Calculated properties

According to r2SCAN+rVV10, NiCl2 [P21/c, no. 14] has a cell volume per atom of 20 Å^3/atom. As measured, NiCl2 (R-3m) has a volume of 20.31 Å³/atom (diffraction).

At the PET-OMat-S (machine-learned potential) level, RuCo3Ag [R3m] shows a cell volume per atom of 13 Å^3/atom.

According to MACE-MPA-0 (machine-learned potential), Pb2BiTaO6 [C2/m] has a cell volume per atom of 15 Å^3/atom.

According to GAM, ordered ZnS0.25Te0.75 [P3m1, no. 156] has a cell volume per atom of 29 Å^3/atom.

At the MACE-MPA-0 (machine-learned potential) level, beta-MoGe2 (-0.8% [110] uniaxial strain) shows a cell volume per atom of 16 Å^3/atom. Measurements on unstrained MoGe2 (Pnma) find a volume of 15.65 Å³/atom (diffraction).

At the PET-OMat-S (machine-learned potential) level, LaCoAl6 [P4/mmm, no. 123] shows a cell volume per atom of 19 Å^3/atom.

At the DFT-HSE06 level, Zr3TiC2Sn2 [P3m1, no. 156] shows a cell volume per atom of 17 Å^3/atom.

At the EAM (force field) level, Ta3Ni4 [I4/mmm, no. 139] (remark: doubtful: it relaxed to a cell whose proportions differ from the given one's by over 8%) shows a cell volume per atom of 14 Å^3/atom.

At the SCAN+rVV10 level, KBaP [F-43m] shows a cell volume per atom of 36 Å^3/atom.

At the DFT-PBEsol level, W4VB6 [Cmmm, no. 65] shows a cell volume per atom of 10 Å^3/atom.

According to DFT-r2SCAN, AgZnCdTlS4 [Aem2, no. 39] has a cell volume per atom of 24 Å^3/atom.

At the DFT-PBEsol level, Na2TeO4 [I4/mmm, no. 139] shows a cell volume per atom of 13 Å^3/atom. Experiment gives Na2TeO4 (Pbcn) a volume of 13.22 Å³/atom (diffraction).